Ti6O [P-31m] / GGA-PBEsol / formation energy: -0.86 eV per atom
wurtzite aluminum arsenide / MACE-MPA-0 (machine-learned potential) / V/N: 23.5 Å³/atom [experimental value: AlAs (F-43m): volume 22.67 Å³/atom (diffraction)]
Rh9TiHf2 [P-3m1] / PET-OMAD-S (machine-learned potential) / GH: 113.8 GPa / aggregate Young's modulus Y (VRH): 291.4 GPa / C11: 399.9 GPa / C12: 144.9 GPa / C13: 119.2 GPa / C33: 424.2 GPa
Ga3In2NAs4 [R3m], (0001) in-plane biaxial strain of +2% / r²SCAN / unit cell dimension a: 4.055 Å / c lattice constant: 48.37 Å / density ρ: 5.442 g/cm^3 / average nearest-neighbor distance ⟨dNN⟩: 2.357 Å / minimum first-shell distance around In: 2.402 Å / longest In bond length in the first coordination shell: 2.651 Å
Ca2P2O7 (calcium diphosphate) [C2/m] / GGA-PBEsol / lowest optical-branch frequency at the BZ center (negative for an imaginary mode): 88.06 cm^-1
ScTe [P-6m2] / rev-vdW-DF2 / density of states N(E) averaged over approximately EF ± 0.2 eV: 1.382 states/eV per atom / average vF: 2.465 10⁵ m/s / unscreened plasma energy averaged over polarisation directions: 3.480 eV / ħω_p,ab: 3.581 eV / c-axis Drude plasma frequency: 3.268 eV / orientation-averaged ρλ product: 12.20 10⁻¹⁶ Ω m²
K2MgI4 [I4/mmm] / ωB97X / calculated smallest valence-to-conduction band gap at the same k-point: 8.325 eV
Zn2Mg2STe3 [Pmm2], +2% axial strain in the [100] direction / GGA-PBEsol (remark: without LO-TO splitting) / maximum zone-center phonon frequency (no LO-TO splitting): 336 cm^-1
CsRbAgSb [Ama2] / vdW-DF3-opt2 / formation energy: -0.42 eV per atom
ScInO2 [R-3m] / GGA-PBEsol (remark: without LO-TO splitting) / maximum zone-center phonon frequency (no LO-TO splitting): 598 cm^-1
SrBi2HfO6 [R3] / HSE / calculated smallest valence-to-conduction band gap at the same k-point: 4.375 eV
NbW2Mo9 [Immm] / GGA-PBEsol / lowest optical-branch frequency at the BZ center (negative for an imaginary mode): 137.7 cm^-1